Calculated properties

* GaSi5N8 in P-1, triclinic, pair in the far arrangement: PBE closest separation of the Ga atom pair 3.948 angstrom
* ordered ZnSe0.75S0.25 in Cm, monoclinic: LDA energy of mixing ΔE_mix (reference states: ZnSe and ZnS, both in space group P63mc) 8.578 meV atom⁻¹
* ThSiS in I4/mmm, tetragonal, oxygen substitutional on sulfur, substitution level 1/10: PBEsol substitution energy E_sub -0.95 eV
* BiSbSe3, sheet: PBEsol+D3(BJ) electron affinity χ 5.12 eV
* Pd: EAM (force field) incompressibility 195 GPa; vs experiment: bulk modulus 195 GPa (corrected for zero-point effects)
* ordered Mg0.5Zn0.5O(11-20) slab in P3m1, trigonal, t_film = 6.5 Å: optB86b-vdW theoretical minimum direct band gap 2.241 eV; vs experiment: Mg0.5Zn0.5O (alloy, P63mc): band gap 4.5 eV (film)
* Ni2GeNb(100) slab in Pmmn, orthorhombic, t_film = 6.0 Å: PBE γ_surf 1.83 J m-2
* Nb3W3C5 in Cm, B substituting for C (site 1 of 3), 6.67% B: revPBE average DOS within approximately ±0.4 eV of the Fermi level 0.416 states/eV per atom
* PtSeTe(11-20) slab in P3m1, trigonal, t_film = 7.8 Å: r2SCAN average DOS within approximately ±0.2 eV of the Fermi level 0.604 states/eV per atom
* SbAs in R3m, (11-20) surface, 6.1 Å film: r2SCAN+D4 electron affinity χ 4.53 eV
* thortveitite-type In2Ge2O7(110) slab in C2/m, monoclinic, t_film = 15.7 Å: LDA theoretical minimum direct band gap 1.718 eV; vs experiment: bulk In2Ge2O7 (C2/m): band gap 4.43 eV
* GaAlSc4N6 in Cmmm, orthorhombic: WC (remark: doubtful: it includes the strain energy of another functional's geometry) formation enthalpy -1.80 eV/atom
* Pb2TiSnO6 in Fm-3m: PBE V/N 13.2 A^3/atom
* β-Sn3N4 in P63/m, hexagonal: PBE (remark: without LO-TO splitting) top zone-centre optical mode 736 cm^-1
* tetragonal YOCl(100) slab in P4/nmm, tetragonal, t_film = 7.8 Å: PBEsol γ_surf 0.87 J m-2
* rocksalt BaS in Fm-3m, cubic: PBE V/N 33.4 A^3/atom; vs experiment: volume 32.58 Å³/atom (diffraction)